First-principles data

germanium telluride (GeTe) in P6₃/mmc | LAK (remark: doubtful) | density of states within about 0.2 eV of the Fermi level: 0.106 states/eV per atom
ordered Sr₀.₅Ba₀.₅F₂ in P4/mmm | WC (remark: without LO-TO splitting) | highest zone-center phonon frequency: 346 cm-1
NbSSe, sheet, +1.5% uniaxial strain in its plane, at right angles to a shortest lattice vector | DFT (PBE) | density of states within about 0.2 eV of the Fermi level: 0.946 states/eV per atom | energy relative to the unstrained cell: 1.950 meV/atom | uniaxial stress, positive in tension: 1.214 N/m
cesium tellurium chloride (Cs₂TeCl₆) in Fm3̄m, constrained to the Rb₂TeCl₆ lattice | PET-OMAD-S (machine-learned potential) (remark: without LO-TO splitting) | highest zone-center phonon frequency: 285 cm-1; vs expt.: unstrained Cs2TeCl6 (Fm-3m): highest zone-centre phonon 286 cm⁻¹ (powder, Raman)
SnGe₄SiN₈ in C2/m | PET-OMAD-S (machine-learned potential) | shear modulus (Hill average): 167.1 GPa | Young's modulus (Hill average): 401.1 GPa
Na3LiS4 in P3m1, +2% biaxial strain in the (0001) plane, other dimensions held | PBEsol+D3(BJ) | calculated smallest direct gap: 1.216 eV
Co₂PdSi₆ in I4/mmm | DFT (PBE) | volume: 13.9 Å³/atom
Ba₂CuS₃ in P6̄, at 3 GPa | DFT (PBE) | volume: 32.6 Å³/atom
KAlSTe in Pmm2, at 1.5 GPa | DFT (PBEsol) | density of states within about 0.2 eV of the Fermi level: 0.036 states/eV per atom
Fe₃GaP in Pm3̄m | DFT (PBEsol) | formation energy: 0.20 eV/atom
MnNi₂SnS₆ in Cm, (001) in-plane biaxial strain of -1.5% | rev-vdW-DF2 | density of states within about 0.2 eV of the Fermi level: 0.553 states/eV per atom | energy relative to the unstrained cell: 4.421 meV/atom | mean in-plane stress, positive in tension: -2.706 GPa
ordered Sn₀.₅Si₀.₅O₂ in Pc, (001) in-plane biaxial strain of +1% | DFT (PBEsol) | energy relative to the unstrained cell: 0.672 meV/atom | mean in-plane stress, positive in tension: 0.673 GPa
Sb₂SeTe₂ in R3m | MACE-MPA-0+D3(BJ) (machine-learned potential) | shear modulus (Hill average): 18.14 GPa | Young's modulus (Hill average): 46.94 GPa | elastic constant C11: 68.95 GPa | elastic constant C12: 24.43 GPa | elastic constant C13: 28.47 GPa | elastic constant C33: 45.73 GPa
HfSTe, sheet | DFT (PBE) | lattice constant a: 3.753 Å | lattice constant b: 6.563 Å | mean distance to the nearest neighbour: 2.664 Å | height between the outermost atoms: 3.814 Å
ordered TlCl₀.₅Br₀.₅ in P4mm, constrained to the Cs₂ClBr lattice | DFT (PBE) (remark: doubtful) | hole mass (harmonic mean over directions): 2.093 m_e
MgCdZn₄O₆ in Cm, uniaxial [010] strain of -2.4% | DFT (PBE) | calculated band gap: 0.72 eV
CaCd₂As₂ in P3̄m1 | PBEsol+D3(BJ) | volume: 22.4 Å³/atom; vs expt.: volume 23.99 Å³/atom (diffraction)
LaOH in Fddd | HSE06 hybrid DFT | calculated smallest direct gap: 3.374 eV
TiScO₃ in R3c | MACE-MPA-0 (machine-learned potential) | elastic constant C44: 73.37 GPa
magnesium phosphide (Mg₃P₂) in P3̄m1, +1% biaxial strain in (0001), no Poisson relaxation | DFT (PBEsol) | lowest optical phonon at the zone centre (negative if imaginary): 151.2 cm⁻¹ | mean electronic relative permittivity: 9.379 | long-wavelength refractive index (mean over directions): 3.063
Bi₂Sb₂S₃Te₃ in Cm, uniaxial [010] strain of +1.5% | PET-MAD-S 1.6+D3(BJ) (machine-learned potential) | energy relative to the unstrained cell: 1.104 meV/atom | uniaxial stress, positive in tension: 0.791 GPa
ordered Ga₀.₅Al₀.₅Sb in P3m1 | DFT (PBE) | bulk modulus: 47 GPa
ordered Ge₀.₂₅Si₀.₇₅O₂ in P3, at 1.5 GPa | DFT (PBE) | mean electron effective mass: 0.71 m_e
NaMg₄LaAs₄ in P2/m | DFT (PBEsol) | formation energy: -0.83 eV/atom
LiSbF₂Br₂ in Pmn2₁ | PBE+D3(BJ) | density: 4.552 g/cm³ | mean distance to the nearest neighbour: 2.239 Å | lattice constant a: 3.914 Å | lattice constant b: 6.657 Å | lattice constant c: 9.142 Å | mean distance from the Li site to its 5 nearest neighbours: 2.397 Å
WHfS₄ in P6̄m2, (0001) in-plane biaxial strain of +0.8% | HSE06 hybrid DFT (remark: doubtful: the step to a band edge, which was taken from another method's bands, may not hold here) | calculated band gap: 0.00 eV
rhodium (Rh) | CHGNet 0.3.0 (machine-learned potential) | shear modulus (Hill average): 55.78 GPa | Young's modulus (Hill average): 154.6 GPa | elastic constant C11: 272.2 GPa | elastic constant C12: 203.1 GPa | elastic constant C44: 76.93 GPa | Poisson's ratio (Hill average): 0.386; vs expt.: shear modulus 150 GPa (fcc, 293 K), Young's modulus 370 GPa, C11 413 GPa (single crystal), C12 194 GPa (single crystal), C44 184 GPa (fcc, 300 K), Poisson's ratio 0.26 (fcc)
HgBa₂CuO₄ in P4/mmm, (001) in-plane biaxial strain of -3% | DFT-LDA | lowest optical phonon at the zone centre (negative if imaginary): 66.17 cm⁻¹
HfTi2W3N6 in P3m1 | PET-OMat-S (machine-learned potential) (remark: without LO-TO splitting) | highest zone-center phonon frequency: 570 cm-1
gallium telluride (GaTe), two-dimensional (2D) nanosheet | PET-MAD-S 1.6 (machine-learned potential) (remark: without LO-TO splitting) | highest zone-center phonon frequency: 289 cm-1
Li₂MgSn in P6₃/mmc, constrained to the Li₂MgPb lattice | HSE06 hybrid DFT | calculated band gap: 0.00 eV
Ge₃SO₆ in P2₁/m | rev-vdW-DF2 | hole mass (harmonic mean over directions): 2.117 m_e